Calculated properties

[r²SCAN] hexagonal AlLaSr in P63/mmc, #194: formation energy = -0.24 eV/atom
[HSE06, as a correction to r2SCAN+rVV10] CdGeN2 in Pna21, (100) surface: ionisation energy by HSE06 = 6.40 eV, electron affinity by HSE06 = 4.09 eV
[HSE06] rhombohedral Gd3O6Y in R-3, #148: computed least direct gap = 5.52 eV, density = 7.01 g/cm³, energy above competing phases = 13 meV/atom
[RPBE] MnCo2Al4 in R-3m, (0001) surface: adsorption energy of C by RPBE = 2.72 eV
[DD-r2SCANH] wollastonite (calcium metasilicate) in P-1, #2: excess of the least direct gap over the band gap by DD-r2SCANH = 0.17 eV
[r2SCAN+rVV10] CaSnO3 in Cmcm, (130) surface: semilocal electron affinity = 2.07 eV, semilocal ionisation energy = 5.43 eV; vs expt.: CaSnO3 (Pnma): ionisation energy = 8.305 eV (film, 12 nm, in situ UPS)
[r2SCAN+rVV10] tetragonal K2SiTe4Zn in I-42m, #121, (110) surface (remark: may be polar): surface energy = 0.82 J/m2
[r2SCAN+rVV10, against HSE06's band edges] rhombohedral DyNaS2 in R-3m, #166, P incorporated on the S sublattice (remark: 4f levels left out): defect's deepest level, from the nearer band edge = 1.24 eV, defect's donor level, below the conduction-band bottom = 2.56 eV, dopant acceptor level above the valence-band top = 1.24 eV
[r2SCAN+rVV10] Ba3Te2Cl in I4/mmm: formation energy = -2.11 eV/atom
[r²SCAN] monoclinic AsAuO4 in C2/c, #15: volume = 15.3 Å³/atom
[HSE06] hexagonal GaInSe3 in P61, #169: net magnetic moment = 0.00 μB/atom
[r2SCAN+rVV10] InAsS4 in I-4: formation energy = -0.31 eV/atom
[r²SCAN] Ti3Ta2MoB4 in Amm2, (102) surface: surface energy = 3.12 J/m2
[r²SCAN] orthorhombic C2TaV3 in Imma, #74: formation energy = -0.50 eV/atom
[HSE06] CsRe6Se8I3 in P21/c: computed least direct gap = 2.00 eV
[r²SCAN] NaAuSn in Imm2: density = 7.92 g/cm³, energy above competing phases = 8 meV/atom, cohesive energy = 2.96 eV/atom, states at Fermi level = 0.26 per eV per atom
[HSEsol] NbWO5 in C2/c: largest atomic moment = 0.39 μB, magnetisation = 0.14 T
[r²SCAN] tetragonal OScSi in P4/nmm, #129: volume = 14.9 Å³/atom
[r2SCAN, against HSE06's band edges] orthorhombic Al2HfO5 in Cmcm, #63, F interstitial: defect's donor level, below the conduction-band bottom = 5.26 eV, defect's acceptor level, above the valence-band top = 1.55 eV, defect's deepest level, from the nearer band edge = 1.55 eV
[r²SCAN] inverse perovskite OSnSr3: density = 4.84 g/cm³, energy above competing phases = -56 meV/atom, cohesive energy = 3.99 eV/atom; vs expt.: density = 4.78 g/cm³ (perovskite type)
[r2SCANh] triclinic Bi8Ir7O32Si in P1, #1 (remark: the magnetic order is undecided): net magnetic moment = 0.08 μB/atom
[r²SCAN] In3AlO6 in R-3: shear modulus = 78 GPa, Young's modulus = 205 GPa
[r2SCAN+rVV10] monoclinic GaInSnTe in Cc, #9: net magnetic moment = 0.00 μB/atom
[r²SCAN] hexagonal Au5Ba in P6/mmm, #191, neutral vacancy on the Au sublattice: change of the net moment by a vacancy = 0.00 μB
[r2SCAN+U+rVV10] trigonal Ga2Mn2S5 in P-3m1, #164: bulk modulus = 47 GPa
[r²SCAN] triclinic B2H2In2K2O18P4 in P-1, #2: density = 3.42 g/cm³, energy above competing phases = -17 meV/atom, cohesive energy = 5.24 eV/atom
[r2SCAN+rVV10] cubic O3PaRb in Pm-3m, #221: computed band gap = 3.39 eV
[r2SCAN+rVV10] BiNi2Te2 in P63/mmc: net magnetic moment = 0.00 μB/atom
[r²SCAN] orthorhombic GaZn3Zr2 in Fmmm, #69: formation energy = -0.47 eV/atom
[r²SCAN] orthorhombic AgCaIn4 in Cmcm, #63, (010) surface: surface energy = 0.65 J/m2
[r²SCAN] orthorhombic B4Fe3 in Immm, #71 (remark: another defect is cheaper): energy of the cheapest swap of two unlike atoms = 4.23 eV
[optB86b-vdW] rhombohedral thorium nitride chloride in R-3m, #166: volume = 22.0 Å³/atom